TaS2 [R-3m], sheet, 1 layer by PBE+D3(BJ) => vacuum work function 5.0 eV; vs measured: TaS2 (P63/mmc): work function = 5.6 eV